formula	symmetry	theory	remark	net magnetization [μB per atom]	measured
cubic Mn4Be3Si3O12S	P-43n	RPBE	in its own antiferromagnetic order	0.00	-
cubic GdB6	Pm-3m	r2SCANh	in its own antiferromagnetic order	0.00	-
hexagonal V6BaO11	P63/mmc	r2SCAN+D3	-	0.56	-
uvarovite (Cr2Ca3Si3O12)	-	vdW-DF3-opt2	in its own antiferromagnetic order	0.00	-
Eu3Fe5O12	Ia-3d	r2SCAN0	-	0.65	saturation moment per atom 0.139 μB (garnet)
spinel Cr2HgSe4	-	LAK	-	0.86	saturation moment per atom 0.8 μB (spinel)
hexagonal AgYbGe	P-62m	OFR2	-	0.00	-
pyrite-type NiSe2	Pa-3	AM05	-	0.00	-
hexagonal La5Ge3	P63/mcm	optB88-vdW	-	0.00	-
L21 GaTiCo2	-	HSEsol	in its own antiferromagnetic order	0.00	saturation moment per atom 0.188 μB (L2_1)
FeLuO3 orthoferrite	-	vdW-DF2	in its own antiferromagnetic order	0.00	saturation moment per atom 0.0108 μB (orthoferrite, in a saturating field, weak ferromagnetic moment of canted antiferromagnet)
cubic AlNbNi2	Fm-3m	BEEF-vdW	-	0.00	-
CoSb2O6	P42/mnm	vdW-DF-cx	in its own antiferromagnetic order	0.00	-
LaFe4Sb12	Im-3	r2SCAN+D3	in its own antiferromagnetic order	0.00	-
hcp Dy	-	optB86b-vdW	4f moments left out	0.00	saturation moment per atom 10.2 μB (0 K)
clinopyroxene CrLiGe2O6	P21/c	HSE	-	0.30	-
cubic YbAs	Fm-3m	BEEF-vdW	-	0.00	-
BiMn2O5	Pbam	PBE+U	-	0.88	-
A15 IrCr3	-	rev-vdW-DF2	in its own antiferromagnetic order	0.00	-
monoclinic CrCl3	-	LDA	in its own antiferromagnetic order	0.00	CrCl3 (rhombohedral low-temperature phase, R-3): saturation moment per atom 0.75 μB (in a saturating field, 2 K, magnetization)
monoclinic WNiO4	P2/c	r2SCAN+rVV10	in its own antiferromagnetic order	0.00	-
CsCl-type FeTi	-	GGA-PBEsol	-	0.00	-
C14 Os2Y	P63/mmc	r2SCAN+D4	-	0.00	-
cubic CoRbF3	Pm-3m	r2SCAN+U	in its own antiferromagnetic order	0.00	-